Ge1 O2 [P6$_3$/mmc, #194] | SevenNet-l3i5 (machine-learned potential) | formation enthalpy: -1.5 eV/atom [experiment: Ge1 O2 (phase not stated): formation enthalpy = -131.7 kcal/mol, or -1.904 eV/atom (298 K)]
FeCo2Ni [P-6m2] | r2SCAN meta-GGA (remark: doubtful: it includes the strain energy of another functional's geometry) | formation enthalpy: 0.0 eV/atom
Ag1 F1 O1 Pb1 [P4/nmm, #129] | DFT (PBE) | formation enthalpy: -1.0 eV/atom
tetragonal SrZrO$_3$ [I4/mcm, #140] | vdW-DF | formation enthalpy: -3.6 eV/atom [experiment: SrZrO3 (Pnma): formation enthalpy = -3.6634 eV/atom (298 K)]
Ga1 Na1 Se2 [I4/mcm, #140] | DFT (PBEsol) | formation enthalpy: -0.8 eV/atom
Cd1 Mg1 Se2 [P6$_3$mc, #186] | PET-MAD-S 1.6 (machine-learned potential) | formation enthalpy: -1.1 eV/atom
beta-Si3N4 [P63/m], started as P63/m | DFT (PBEsol) | formation enthalpy: -1.3 eV/atom [experiment: formation enthalpy = -1.226 eV/atom (powder, 298.15 K, fluorine combustion calorimetry)]
Cu2CoSn [Fm-3m] | rSCAN (remark: not the ground state; doubtful: it includes the strain energy of another functional's geometry) | formation enthalpy: 0.3 eV/atom
Fe3 Na1 Si2 [Imma, #74] | DFT (PBE) | formation enthalpy: -0.1 eV/atom
ScTaO4 [P-4m2] | DFT (PBEsol) | formation enthalpy: -3.1 eV/atom
As1 Ga3 P2 [Imm2, #44] | PET-OMAD-S+D3(BJ) (machine-learned potential) | formation enthalpy: -0.3 eV/atom
Br3 P1 Sc2 [P4/mmm, #123] | revPBE | formation enthalpy: -1.2 eV/atom